Computed values

Tersoff (force field) predicts that C (space group P43212) has a cell volume per atom of 6 Å³ per atom. Experimentally, C (Fd-3m) has a volume of 5.67 Å³/atom (313 K, diffraction).
DFT-PBEsol gives Li8HfO6 (space group R-3) (12 GPa) a cell volume per atom of 8 Å³ per atom.
DFT-PBE predicts that TaW (space group Cmme) has a lowest q = 0 optical phonon frequency ν_opt (minus sign if imaginary) of 89.66 cm⁻¹.
PET-OMat-S (machine-learned potential) predicts that PdNiSn2 (space group P21/m) (remark: without LO-TO splitting) has a highest-frequency Γ mode without LO–TO splitting of 200 cm⁻¹.
MACE-MPA-0 (machine-learned potential) gives Ge3As4 (space group P31c) an elastic stiffness coefficient c44 of 12.99 GPa, a νH of 0.336, a vL (polycrystal) of 3.482 km/s, a polycrystalline shear wave velocity of 1.731 km/s and a Debye temperature from elastic constants of 197.0 K.
SCAN gives AgInSn (space group F-43m) a cell volume per atom of 26 Å³ per atom.
DFT-PBEsol gives Sr2ZrRuO6 (space group P4/mmm) (remark: not the ground state) a formation enthalpy of -2.6 eV/atom.
DFT-PBE predicts that V2TaNbO8 (space group C2/m) (-3% uniaxial strain along [100]) has a longest Nb–neighbour distance in the first coordination sphere of 2.017 angstrom and a mean lateral strain ε_lat of 1.103 %.